DFT results

Experiment gives Ni3S2 (R32) a band gap of 0 eV (a metal, no gap). Calculations on heazlewoodite (nickel subsulfide) (bands: r2scan, kelvin: 600) with r2SCAN+DMFT on the frontier bands at 600 K, paramagnetic yield an E<sub>g</sub> from paramagnetic frontier-band DMFT of 0.0 eV and a quasiparticle mass renormalisation factor from DMFT in the frontier-band subspace of 1.3.